Simulation summary

With HSE06, we obtain for Al₂Ga₃In₃Mg₈N₁₆Sr₄ (Cm, #8) a theoretical VBM–CBM gap of 1.7 eV. With r2SCANh, we obtain for Ag₂GeTe₃ (Cmc2₁, #36) a theoretical VBM–CBM gap of 0.8 eV. When Ag2GeTe3 (phase not stated) is measured, the band gap is 0.25 eV (thermal gap, transport). With HSE06, we obtain for Bi₂Ge₄Se₇ (Cm, #8) a theoretical VBM–CBM gap of 0.8 eV. Calculations on Ga₃In₂NO₆ (P3m1, #156) with HSE06 yield a theoretical VBM–CBM gap of 1.9 eV. Calculations on WOF3 (P212121) with r2SCAN+U yield a theoretical VBM–CBM gap of 1.4 eV. Calculations on Al₇GaSb₈ (F4̄3m, #216) with r2SCAN+rVV10 yield a theoretical VBM–CBM gap of 0.9 eV. With HSE06, we obtain for Cs₂O₆TeW (P2₁/m, #11) a theoretical VBM–CBM gap of 3.9 eV. With HSE06, we obtain for SSe₃W₂ (P6₃/mmc, #194) a theoretical VBM–CBM gap of 1.5 eV. With rev-vdW-DF2, we obtain for InS₂Ta (P6₃/mmc, #194) a theoretical VBM–CBM gap of 0.0 eV. Calculations on Sr3V3Mo4S14F3 (P-6) with HSE06 yield a theoretical VBM–CBM gap of 1.6 eV. Calculations on KHgI3 (Pna21) with HSE06 yield a theoretical VBM–CBM gap of 2.9 eV. Calculations on Ga₆N (Immm, #71) with HSE06 yield a theoretical VBM–CBM gap of 0.0 eV. Calculations on CuO₆Pd₃ (Cmmm, #65) with r2SCAN+U yield a theoretical VBM–CBM gap of 0.0 eV. With HSE06, we obtain for Lu₄P₄Pt₃ (P4̄3m, #215) a theoretical VBM–CBM gap of 0.6 eV. With HSE06, we obtain for S₂Si (I4̄2d, #122) a theoretical VBM–CBM gap of 3.5 eV. Calculations on InS (C2/m) with r²SCAN yield a theoretical VBM–CBM gap of 1.8 eV. Measurements on InS (Pnnm) find a band gap of 1.9 eV (single crystal, 300 K, optical measurements).